First-principles data

Calculations on CdGa2Se2S2 in C2, monoclinic with HSE06+D3 yield a volume per atom of 23.2 Å³/atom.

Calculations on Sr8O7(O2) in Immm (no spin) with r2SCAN+U yield a volume per atom of 17.0 Å³/atom.

With r2SCAN, we obtain for V40BeC16 (vanadium beryllium carbide) in P1, triclinic (spin-restricted) a volume per atom of 10.6 Å³/atom.

Measurements on NbPt3 (P21/m) find a volume of 15.35 Å³/atom (diffraction). Calculations on NbPt3 intermetallic in P21/m, monoclinic with r2SCAN yield a volume per atom of 15.7 Å³/atom.

Calculations on BaLaZnRuO6 in P1, triclinic with r2SCAN yield a volume per atom of 12.8 Å³/atom.

With r2SCAN+rVV10, we obtain for Tm2GeI2 in R-3m, rhombohedral a volume per atom of 31.1 Å³/atom.

With r2SCAN, we obtain for Ti2Ge (titanium germanide) in I4/mmm, tetragonal a volume per atom of 16.3 Å³/atom.

Experiment gives LiBr (Fm-3m) a volume of 20.81 Å³/atom (diffraction). With r2SCAN+rVV10, we obtain for wurtzite LiBr a volume per atom of 24.5 Å³/atom.